Simulation summary

Sr2CdI6 (space group P-31m), under 1.5 GPa
functional: r²SCAN+D3(BJ)
remark: without LO-TO splitting
highest Γ-point phonon frequency: 152 cm-1

Ga2PAs (space group Pmn21)
functional: DFT (PBEsol)
remark: without LO-TO splitting
highest Γ-point phonon frequency: 365 cm-1

ilmenite LiNbO3
functional: HSE06 hybrid DFT
remark: without LO-TO splitting
highest Γ-point phonon frequency: 810 cm-1
expt.: highest zone-centre phonon 738 cm⁻¹ (powder, Raman scattering)

Cu2InGaTe4 (space group I-4), +2.25% biaxial strain in the (110) plane
functional: DFT (PBEsol)
remark: without LO-TO splitting
highest Γ-point phonon frequency: 189 cm-1

WMo3 (space group Cmmm)
functional: DFT (PBEsol)
remark: without LO-TO splitting
highest Γ-point phonon frequency: 262 cm-1

TiNiC (space group P-62m)
functional: DFT (PBEsol)
remark: without LO-TO splitting
highest Γ-point phonon frequency: 519 cm-1

GaAsSiO (space group P4/nmm)
functional: DFT (PBEsol)
remark: without LO-TO splitting
highest Γ-point phonon frequency: 633 cm-1

SnBeSeTe (space group P63mc)
functional: BEEF-vdW
remark: without LO-TO splitting
highest Γ-point phonon frequency: 448 cm-1